Computed values

hybrid DFT (HSE06) predicts that Sr₂Si₃O₈ (space group P2₁/c) has a volume of 14.8 Å³/atom.
r2SCAN+U+rVV10 gives Fe2O(NO3)4 (space group C2) a volume of 13.0 Å³/atom.
DFT (r2SCAN) gives Ge₂As₂O₇ (space group P-1) a volume of 15.9 Å³/atom.
DFT (r2SCAN) gives Al₃KO₅ (space group P2₁2₁2₁) a volume of 13.2 Å³/atom.
r2SCAN+rVV10 predicts that MoTaCsSe₂S₂ (space group Pmm2) has a volume of 25.0 Å³/atom.
DFT (r2SCAN) gives Nb₆Zr₆AlN₁₅ (space group C2/m) a volume of 11.7 Å³/atom.
r2SCAN+rVV10 gives GaPd₁₂Te₂₀Cl₃ (space group P-3m1) a volume of 26.3 Å³/atom.
DFT (r2SCAN) gives InLa₃₁O₃₂Se₈S₁₆ (space group Cmm2) a volume of 20.4 Å³/atom.
r2SCANh gives Ti₁₅CuCa₁₆O₄₈ (space group P-1) a volume of 11.0 Å³/atom.
DFT (r2SCAN) predicts that CoGeTe (space group Pc) has a volume of 18.1 Å³/atom.
DFT (r2SCAN) predicts that TaNi2Ru (space group Ama2) has a volume of 12.9 Å³/atom.
DFT (r2SCAN) predicts that MoReC (space group P63mc) has a volume of 11.9 Å³/atom.
DFT (r2SCAN) gives Al₄Ge₃O₁₂ (space group C2/c) a volume of 9.9 Å³/atom.
DFT (r2SCAN) gives Ga₆AuBiBa₄Se₁₀S₆ (space group Pm) a volume of 28.9 Å³/atom.
r2SCAN+U predicts that LuNiO3 (space group P21/c) has a volume of 10.3 Å³/atom. Experiment gives it a volume of 10.31 Å³/atom (diffraction).
DFT (r2SCAN) predicts that CsSc3Te4 (space group R-3m) has a volume of 30.5 Å³/atom.